Simulation summary

Sc₆Mg₂H₁₁ [P3m1, trigonal] (NSP calculation) was studied in r2SCAN, where its ρ equals 2.61 g cm⁻³, its atomization energy per atom equals 3.43 eV/atom and its density of states at the Fermi level equals 0.28 per eV per atom. Within r²SCAN+rVV10, Li₂MnBr₄ [Cmmm, orthorhombic] is found to have a mean atomic volume of 23.1 Å3/atom. Within r2SCAN, Sr₁₆Pb₇TiO₃₂ [P2/m, monoclinic] is found to have a magnetic moment of 0.00 Bohr magnetons per atom. Within r2SCAN, Li2OsF5 [I422] is found to have an ion-clamped dielectric constant (r²SCAN) of 2.21. B-type holmium sesquioxide was studied in r2SCAN (remark: 4f levels left out), where its calculated energy band gap equals 4.65 eV. As measured, Ho2O3 (Ia-3) has a band gap of 5.3 eV. NiCoFeO4 [Imma] was studied in HSE06, where its calculated minimum direct band gap equals 1.47 eV, its ρ equals 5.53 g cm⁻³ and its E_hull (compound itself excluded from the hull) equals 41 meV atom⁻¹. KInTe₂ [I4/mcm, tetragonal] was studied in HSEsol, where its magnetic moment equals 0.00 Bohr magnetons per atom. Within HSE06, calcium titanium trioxide (CaTiO₃) [R-3, rhombohedral] is found to have a mean atomic volume of 12.1 Å3/atom. Measurements on CaTiO3 (Pnma) find a volume of 11.18 Å³/atom (298 K, diffraction). KBr₂Cl [P2₁3, cubic] was studied in r2SCAN, where its ρ equals 2.96 g cm⁻³ and its atomization energy per atom equals 2.32 eV/atom. BaNi₂Sn₂ [Cmcm, orthorhombic] was studied in r2SCAN, where its mean atomic volume equals 23.4 Å3/atom. Na₂Nb₄O₇(SeO₃)₄ [P-1, triclinic] was studied in r²SCAN+rVV10, where its magnetic moment equals 0.00 Bohr magnetons per atom. FeVSiO₅ [C2/c, monoclinic] was studied in r²SCAN+U, where its ρ equals 3.97 g cm⁻³ and its E_hull (compound itself excluded from the hull) equals 18 meV atom⁻¹. Within r2SCAN, CdMnCr₄S₈ [F-43m, cubic] is found to have a maximum local magnetic moment of 4.14 μB, a net magnetization of 0.31 T and an energy of the lowest non-ferromagnetic order relative to the ferromagnetic state of -2 meV per magnetic atom. Within r2SCAN, LuZrIrZn [P4/nmm, tetragonal] is found to have a ρ of 11.41 g cm⁻³, an atomization energy per atom of 5.34 eV/atom and a density of states at the Fermi level of 0.414 per eV per atom. Within r2SCAN, SrFeN [Cmcm, orthorhombic] is found to have a maximum local magnetic moment of 2.31 μB, a net magnetization of 0.00 T and an energy of the lowest non-ferromagnetic order relative to the ferromagnetic state of -16.8 meV per magnetic atom. MgCoFe₄O₈ [C2/m, monoclinic] was studied in r²SCAN+U, where its maximum local magnetic moment equals 3.95 μB, its net magnetization equals 0.24 T and its energy of the lowest non-ferromagnetic order relative to the ferromagnetic state equals -210 meV per magnetic atom. Within r²SCAN+rVV10, uranic oxide (UO₃) [Cmmm, orthorhombic] is found to have a bulk modulus B of 89 GPa. Within r²SCAN+rVV10, Na2CrBr4 [C2/m] is found to have a frozen-geometry energy gain of ferromagnetic over antiparallel order of -5.9 meV per magnetic atom, a Δ(E_AFM − EFM) per +1% volumetric strain of 0.17 meV per magnetic atom, a FM/AFM ratio of local magnetic moment magnitudes of 1.00 and a relative volume difference between parallel and antiparallel spin alignments (parallel minus antiparallel) of 0.08 %. Within r²SCAN+U, Mn3OsO6 [R3] is found to have a ρ of 6.82 g cm⁻³, an E_hull (compound itself excluded from the hull) of 34 meV atom⁻¹ and a density of states at the Fermi level of 0.40 per eV per atom. Within r²SCAN+rVV10, TlBaI₃ [Pnma, orthorhombic] is found to have a mean atomic volume of 42.9 Å3/atom. SrBiF₇ [P2₁, monoclinic] was studied in r2SCAN, where its calculated minimum direct band gap equals 1.81 eV. orthorhombic CsMgH₃ was studied in r2SCAN, where its magnetic moment equals 0.00 Bohr magnetons per atom. Within r2SCAN, Si5P4H10 [P1] is found to have a ρ of 1.33 g cm⁻³ and an atomization energy per atom of 3.22 eV/atom. Within diffusion Monte Carlo on cohesion (with LDA's fixed nodes, against r²SCAN+rVV10), zirconium(IV) iodide (ZrI₄) [C2/c, monoclinic] is found to have a diffusion Monte Carlo correction to the cohesive energy of -0.08 eV/atom. Cs₂NiH₆Kr [Fm-3m, cubic] (NSP calculation) was studied in r²SCAN+rVV10, where its bulk modulus B equals 18 GPa. Within r2SCAN, MnCo6 [R-3] is found to have a magnetic moment of 2.04 Bohr magnetons per atom. Within r2SCAN, Rb₂Fe₄O₉ [R-3m, rhombohedral] is found to have an E_f of -1.41 eV/atom. Within r²SCAN+U, CoUO₄ [Imma, orthorhombic] (remark: the magnetic order is undecided) is found to have a maximum local magnetic moment of 2.57 μB, a net magnetization of 0.47 T and an energy of the lowest non-ferromagnetic order relative to the ferromagnetic state of 0.0 meV per magnetic atom. TiVF₈ [P4/mmm, tetragonal] was studied in r²SCAN+U, where its maximum local magnetic moment equals 0.76 μB, its net magnetization equals 0.00 T and its energy of the lowest non-ferromagnetic order relative to the ferromagnetic state equals -28 meV per magnetic atom. Within r²SCAN+U, Fe₄O₅ [P1, triclinic] is found to have a ρ of 5.05 g cm⁻³, an E_hull (compound itself excluded from the hull) of 93 meV atom⁻¹ and a density of states at the Fermi level of 0.06 per eV per atom. Within HSE06, BiCuMo₂O₈ [I-4, tetragonal] is found to have a calculated energy band gap of 2.17 eV. Within r2SCAN, SrPt₂In₃ [P6/mmm, hexagonal] is found to have a ρ of 10.09 g cm⁻³, an E_hull (compound itself excluded from the hull) of 65 meV atom⁻¹, an atomization energy per atom of 4.09 eV/atom and a density of states at the Fermi level of 0.47 per eV per atom.